First-principles data

Al4PAs2Sb (P-42m), +1.2% uniaxial strain along [110] by GAM => volume 24.8 Å³ per atom
Ag2HgGeSe2Te2 (Fmm2, #42), [100] axis strained uniaxially by +1.5% by PET-MAD-S 1.6 (machine-learned potential) (remark: without LO-TO splitting) => top zone-centre optical mode 234 1/cm
Be2SnSiAs4 (I-4, #82), under biaxial strain of -1.6% in the (110) plane by HISS (remark: without LO-TO splitting) => top zone-centre optical mode 591 1/cm
Cd3HgTe4 (Amm2, #38) by GGA-PBEsol => formation energy -0.27 eV per atom
Sr3InO (Pm-3m, #221) by GGA-PBEsol => direction-averaged Drude plasma frequency 2.865 eV, bulk resistivity × MFP, directional mean 21.82 10⁻¹⁶ Ω m², polycrystalline Poisson's ratio ν (Hill average) 0.317
TlCdFBr2 (P21/m, #11) by rVV10 => K0 20 GPa
MgZn4Se3Te2 (R3m, #160) by HSE => calculated electronic band gap 1.58 eV
Pt3Cu5 (R-3m) by HSE => formation energy -0.19 eV per atom
TaNb3V4Al4 (Pmm2), +0.5% biaxial strain in the (001) plane by GGA-PBEsol => average DOS within approximately ±0.4 eV of the Fermi level 0.880 states/eV per atom, E(ε) − E(0) 0.724 meV/atom, average in-plane stress (tensile positive) 1.435 GPa
N4IBr3Cl4 (P-1, #2) by rVV10 => volume 27.6 Å³ per atom
SrPbLaTaO6 (Cm, #8) by r²SCAN => calculated lowest direct bandgap 3.822 eV
ScBiS2 (C2/c, #15) by rMS-RPBEl => average DOS within approximately ±0.2 eV of the Fermi level 0.122 states/eV per atom
Cd2Zn3Se4Te (Imm2, #44) by r²SCAN (remark: without LO-TO splitting) => top zone-centre optical mode 219 1/cm
Sr2MnHgO2Se2 (Cm, #8) by HSE => maximum zone-centre vibrational frequency of the computational cell 587.9 1/cm, highest spin moment of any atom 4.034 μ_B
BaSr2V2O8 (R3m, #160) by revTPSS => calculated electronic band gap 3.69 eV
CuAgCoBr4 (I-4, #82), [110] axis strained uniaxially by +1.5% by r²SCAN (remark: without LO-TO splitting) => top zone-centre optical mode 234 1/cm
K3PSe3S (Cm, #8) by r²SCAN => average nearest-neighbor distance at the 4-coordinate K site 3.302 angstrom
AgIrS2 (R-3m, #166), in the NaIrS2 lattice by CAM-B3LYP => calculated electronic band gap 4.22 eV
TiNbMnRu (Cmm2, #35) by DFT-LDA => average DOS within approximately ±0.4 eV of the Fermi level 0.433 states/eV per atom
Lu2Se3 (R-3c, #167) by HSE => calculated electronic band gap 2.89 eV
Cu2In3 (P-3m1, #164) by WC => average DOS within approximately ±0.2 eV of the Fermi level 0.400 states/eV per atom
WTiNb2C4 (Pmm2), on the lattice of WTiMo2C4 by r²SCAN => nearest-neighbor distance averaged over all atoms 2.186 angstrom, average nearest-neighbor distance at the 6-coordinate Nb site 2.215 angstrom
cubic K2LiAlF6 (Fm-3m) by optPBE-vdW => volume 12.5 Å³ per atom; vs lab value: volume = 12.06 Å³/atom (diffraction)
ZrSi2 (P6422) by WC => average DOS within approximately ±0.2 eV of the Fermi level 0.440 states/eV per atom